Calculated properties

Within PBE+D3(BJ), trigonal ordered MoSe1.5Te0.5 in #156 (-0.75% biaxial strain in the (0001) plane) is found to have a strain energy of 1.622 meV atom⁻¹ and an average in-plane stress (tensile positive) of -1.576 GPa.
Within HSE06@PBE, rhombohedral ordered Na0.5Li0.5NbO3 in #146 (-2.4% biaxial strain in the (0001) plane) is found to have a calculated min. direct gap of 5.204 eV.
trigonal GaAl2Sb3 (gallium aluminum antimonide) in #156 was studied in HSE06@PBE, where its calculated min. direct gap equals 0.943 eV.
Mg in Im-3m was studied in MEAM (force field), where its VRH shear modulus G equals 18.68 GPa, its E_VRH equals 48.06 GPa, its elastic tensor component C11 equals 46.78 GPa, its elastic tensor component C12 equals 32.86 GPa and its elastic tensor component C44 equals 35.25 GPa. Experimentally, Mg (hcp, P63/mmc) has a shear modulus of 17 GPa and a Young's modulus of 45 GPa (298 K).
Within GGA-PBE, triclinic ordered CdSnAs0.5P1.5 in #1 is found to have a cell volume per atom of 26.9 Å^3/atom.
cubic ordered Sr0.5Ca0.5Zr0.5Ti0.5O3 in #216 was studied in HSE, where its calculated min. direct gap equals 3.960 eV.
Within GGA-PBE, tetragonal titanium monoboride in #123 is found to have a cell volume per atom of 10.6 Å^3/atom. As measured, TiB (Pnma) has a volume of 10.67 Å³/atom (diffraction).
Within GW (G0W0 from PBE), trigonal Mg2ZnO3 (magnesium zinc oxide) in #164 (-0.8% biaxial strain in the (0001) plane) is found to have a calculated min. direct gap of 5.229 eV.
Within GGA-PBEsol, trigonal ordered In0.5Ga0.25Al0.25N in #156 (-0.8% biaxial strain in the (0001) plane) is found to have a cell parameter a of 3.305 angstrom, a lattice parameter c of 22.00 angstrom, a density of 6.103 g/cm³, an avg. NN distance r_NN of 1.976 angstrom, a shortest Ga–neighbor distance in the first coordination shell of 1.919 angstrom and a longest center-to-vertex distance in the Ga coordination polyhedron of 2.005 angstrom.
trigonal ordered Cd0.5Zn0.5Te in #156 was studied in GGA-PBE (remark: without LO-TO splitting), where its ω_max(Γ) equals 165 cm⁻¹.
monoclinic Hf2W2N5 (hafnium tungsten nitride) in #12 (+3% biaxial strain in the (001) plane) was studied in LDA, where its cell parameter a equals 9.861 angstrom, its length of lattice vector b equals 4.358 angstrom, its lattice parameter c equals 6.766 angstrom, its density equals 12.82 g/cm³, its avg. NN distance r_NN equals 2.099 angstrom and its shortest N–neighbor distance in the first coordination shell equals 2.011 angstrom.
Within r2SCAN+rVV10, trigonal ReSnTe4 (rhenium tin telluride) in #156 is found to have a N(E) within ~0.2 eV of E_F of 0.808 states/eV per atom.
cubic zirconium(III) nitride was studied in GGA-PBEsol, where its cell volume per atom equals 11.7 Å^3/atom. When ZrN (Fm-3m) is measured, the volume is 11.99 Å³/atom (diffraction).
Within MEAM (force field), monoclinic intermetallic PtNi3 in #12 is found to have a cell volume per atom of 12.0 Å^3/atom.
orthorhombic MnGeS2 in #47 was studied in LDA, where its magnetic moment equals 0.00 μ_B/atom.
Within GGA-PBE, monoclinic ordered Hf0.25Zr0.25Ti0.5Si in #6 (+1% biaxial strain in the (001) plane) is found to have a cell parameter a of 5.215 angstrom, a length of lattice vector b of 3.755 angstrom, a lattice parameter c of 6.726 angstrom, a density of 6.024 g/cm³, an avg. NN distance r_NN of 2.561 angstrom and a shortest Hf–neighbor distance in the first coordination shell of 2.691 angstrom.
hexagonal MoSSe in #187 (-1.5% uniaxial strain along [11-20]) was studied in LDA, where its hole conductivity effective mass (directional harmonic mean) equals 0.839 m_e, its strain energy equals 2.800 meV atom⁻¹ and its axial stress under uniaxial loading (tensile positive) equals -3.271 GPa.
Within GGA-PBEsol, tetragonal KYTi2O6 (potassium yttrium titanium oxide) in #123 is found to have a cell parameter a of 3.854 angstrom, a lattice parameter c of 7.694 angstrom, a density of 4.645 g/cm³ and an avg. NN distance r_NN of 2.073 angstrom.
Within AM05, cubic intermetallic NbMo in #221 is found to have a ν_VRH of 0.330, a polycrystalline longitudinal sound velocity of 6.053 km s⁻¹, a v_t (polycrystal) of 3.051 km s⁻¹ and a Θ_D (elastic) of 402.3 K. Experiment gives Nb0.5Mo0.5 (alloy, bcc, Im-3m) a Debye temperature of 380 K (calorimetric).
A sheet of SnSb2S2Te2 (+2% biaxial strain in its plane) was studied in GGA-PBE, where its m_e* equals 0.28 m_e.
Within MS2, MgCdW2O8 in P2 (+2.4% uniaxial strain along [001]) (remark: doubtful) is found to have a hole conductivity effective mass (directional harmonic mean) of 1.808 m_e.
orthorhombic PtNiSi2 (platinum nickel silicide) in #31 (-1% biaxial strain in the (001) plane) was studied in PET-MAD-S 1.6 (machine-learned potential), where its cell volume per atom equals 13.5 Å^3/atom.
trigonal ordered AlTe0.25Se0.375S0.375 in #156 was studied in GGA-PBE, where its calculated E_g equals 0.42 eV.
rhombohedral ordered Mg0.75Zn0.25O in #166 was studied in MACE-MPA-0 (machine-learned potential), where its lowest Γ-point phonon frequency excluding acoustic modes (imaginary reported as negative) equals 115.0 cm⁻¹.